First-principles data

- ordered PbSe0.8Te0.2 (Immm): rev-vdW-DF2 mean atomic volume 32 Å3/atom
- antiperovskite Mg3NSb: PBEsol mean atomic volume 16 Å3/atom
- Rb3K3Hg3Te2Se (Imm2), at a pressure of 1 GPa: r²SCAN mean atomic volume 34 Å3/atom
- Nb3B4 (Immm), ε_biax = -2.4% in the (100) plane: PBEsol mean atomic volume 10 Å3/atom; vs experimental value: unstrained Nb3B4 (Immm): volume 10.97 Å³/atom (diffraction)
- WIrCuAl3 (P2/m): PBEsol mean atomic volume 17 Å3/atom
- ZrZn2Ge (I4/mmm): r²SCAN mean atomic volume 17 Å3/atom
- Ba2TiPdO6 (Fm-3m): PET-OMat-S+D3(BJ) (machine-learned potential) mean atomic volume 13 Å3/atom
- ZrCuGe (P63/mmc): HSE06 mean atomic volume 16 Å3/atom
- V2MoCu (P4/nmm): r²SCAN mean atomic volume 13 Å3/atom
- ScAl2 (P6/mmm): r²SCAN mean atomic volume 18 Å3/atom
- Hg4BeSe2Te3 (Imm2): PET-OMat-S (machine-learned potential) mean atomic volume 31 Å3/atom
- Sc2YAl3N6 (P3m1): PBEsol mean atomic volume 10 Å3/atom